DFT results

With GGA-PBEsol, we obtain for ordered FeSi0.25Ge0.75 in Cm, No. 8 (spins alternating (010) planes) a calculated density of 7.733 g/cc and an average nearest-neighbor distance of 2.359 Å.

With PBEsol0, we obtain for RbOsF6 in R-3m a magnetization M of 0.38 Bohr magnetons per atom.

With r2SCAN meta-GGA, we obtain for CsZnBiBr6 in P-31c a conduction-band effective mass of 1.07 m_e.

Calculations on Zr3Ba4Se10 in I4/mmm, No. 139 with HSE06 hybrid DFT yield a theoretical smallest direct gap of 1.095 eV.

With DFT-LDA, we obtain for ZnSm2Si in P4/mmm, No. 123 a ⟨v_F⟩ of 0.525 10⁵ m/s, a spin polarisation of the electronic states near the Fermi level of 90.45 % and a largest atomic spin magnetic moment of 5.598 μB.

With MS1, we obtain for GaFe2C in P63/mmc, No. 194 (remark: not the ground state) a magnetization M of 0.70 Bohr magnetons per atom.

With GW (G0W0 from PBE), we obtain for B3P2As in Pmm2, No. 25 (at 8 GPa) a theoretical E_g of 1.68 eV.

Calculations on Ni2CeMgP2 in P-3m1, No. 164 with N12 (remark: doubtful: it relaxed to a cell whose proportions differ from the given one's by over 8%) yield a theoretical smallest direct gap of 0.042 eV.

Calculations on CIN in Pmmn, No. 59 (at 1.5 GPa) with PBEsol+D3(BJ) yield a volume of 21.3 Å³ per atom.

With GGA-PBEsol, we obtain for Ru4Ag2CuNi5 in Cm (Cm order with 22% unlike pairs) a density of states within about 0.4 eV of the Fermi energy of 1.517 states/eV per atom, a spin polarisation of the electronic states near the Fermi level of -2.44 %, a largest atomic spin magnetic moment of 0.356 μB and an E − E(Cm order, 44% unlike pairs) of -6.759 meV atom⁻¹.

With vdW-DF2, we obtain for GaTlLi2Se4 in I-42m, No. 121 a conduction-band effective mass of 0.12 m_e.

With PET-OMAD-S (machine-learned potential), we obtain for ordered TaZr0.5Ti0.5Si2 in Pm, No. 6 a VRH shear modulus G of 100.2 GPa, an E_VRH of 250.0 GPa, a Poisson's ratio (Voigt–Reuss–Hill average) of 0.248, a longitudinal acoustic velocity (polycrystalline average) of 6.008 km s⁻¹, a transverse wave speed c_T in a polycrystalline solid of 3.478 km s⁻¹ and an elastic Debye temperature θ_D of 462.2 K.

Calculations on Ta3Ru2 in R-3m with HSE06 hybrid DFT yield a density of states within about 0.2 eV of the Fermi energy of 0.655 states/eV per atom.

With AM05, we obtain for SnPd2Ag3 in C2, No. 5 (at 2.5 GPa) a theoretical E_g of 0.00 eV.

With r2SCAN+SOC, we obtain for ordered La2Ru2Al0.5Ga0.5 in C2, No. 5 (+2.4% biaxial strain in the (100) plane) a density of states within about 0.2 eV of the Fermi energy of 0.426 states/eV per atom.

With r2SCAN meta-GGA, we obtain for Ti3MoCo2Si3 in Amm2 (+2% biaxial strain in the (001) plane) a longest Co–neighbour distance in the first coordination sphere of 2.394 Å and a lattice strain perpendicular to the (001) planes of -1.377 %.

As measured, PdTe2 (P-3m1) has a volume of 23.90 Å³/atom (113 K, diffraction). With GGA-PBEsol, we obtain for palladium ditelluride in Pa-3, No. 205 a volume of 23.7 Å³ per atom.

With GLLB-SC, we obtain for PbBa4Br10 in I4/m, No. 87 (remark: doubtful) an orientationally averaged effective hole mass (harmonic average) of 1.136 m_e.

With optB88-vdW, we obtain for Sc3Au2Al2Zn2 in Cm (remark: doubtful: it includes the strain energy of another functional's geometry) a formation energy per atom of -0.63 eV per atom.

Calculations on In4N2AsSb in P-4m2 with r2SCAN meta-GGA yield a k at 589 nm of 0.815, a n(193 nm) of 2.003 and a k at 193 nm of 2.129.

With GGA-PBEsol, we obtain for ZnRu4V2Si in P4/nmm, No. 129 a density of states within about 0.4 eV of the Fermi energy of 0.335 states/eV per atom.

With PET-MAD-S 1.6 (machine-learned potential), we obtain for YInTlLaSe4 in P2/m, No. 10 an incompressibility of 39 GPa.

Calculations on Sn2ZrS3Se3 in Cm, No. 8 with HSE06+D3(BJ) yield a theoretical E_g of 1.04 eV.

With DFT-LDA, we obtain for C2P2O6Te2 in C2/c, No. 15 (at 6 GPa) a conduction-band effective mass of 0.65 m_e.